Calculated properties

Formula, Symmetry, System, Functional, Result, experimental value
tetragonal AuAlS2, #140, -, WC, density of states within about 0.2 eV of the Fermi level 0.186 states/eV per atom, -
orthorhombic CaLaRhCu, #38, -, optB88-vdW, density of states within about 0.2 eV of the Fermi level 0.615 states/eV per atom; mean Fermi velocity 3.972 10⁵ m/s, -
V2WMo, Fm-3m, on the lattice of Ta2WMo, optB86b-vdW, density of states within about 0.2 eV of the Fermi level 1.048 states/eV per atom; mean Fermi velocity 4.665 10⁵ m/s, -
tetragonal Cd4SnS5, #139, -, HSE06 hybrid DFT, density of states within about 0.2 eV of the Fermi level 0.063 states/eV per atom, -
monoclinic CaY3Pt4Mg2, #5, -, GAM, density of states within about 0.2 eV of the Fermi level 0.644 states/eV per atom, -
orthorhombic PdSbSe, #31, -, rev-vdW-DF2, density of states within about 0.2 eV of the Fermi level 0.499 states/eV per atom, -
cubic CaLi2In, #225, on the lattice of CaAu2In, r2SCAN meta-GGA, "density of states within about 0.2 eV of the Fermi level 0.608 states/eV per atom; mean Fermi velocity 4.385 10⁵ m/s; Drude plasma energy (mean over directions) 4.256 eV; resistivity times mean free path, ρλ (mean over directions) 14.06 10⁻¹⁶ Ω m²", -
hexagonal YZrNi4Al2, #187, on the lattice of ScZrNi4Al2, r²SCAN+rVV10, density of states within about 0.2 eV of the Fermi level 0.683 states/eV per atom, -
BaRhAg2, R-3m, -, r²SCAN+SOC, density of states within about 0.2 eV of the Fermi level 0.490 states/eV per atom; mean Fermi velocity 5.122 10⁵ m/s, -
orthorhombic In4NAs3, #38, -, r²SCAN+D3(BJ), density of states within about 0.2 eV of the Fermi level 0.127 states/eV per atom, -
Heusler TaCo2Al, -, -2.25% biaxial strain in the (001) plane, DFT-LDA, density of states within about 0.2 eV of the Fermi level 0.928 states/eV per atom; mean Fermi velocity 2.282 10⁵ m/s; spin polarisation near the Fermi level 10.40 %; largest spin moment on one atom 0.419 μB, unstrained TaCo2Al (Fm-3m): ordered moment = 0.75 μB (for Co)
hexagonal Nb4GePN2, #187, -, WC, density of states within about 0.2 eV of the Fermi level 0.477 states/eV per atom, -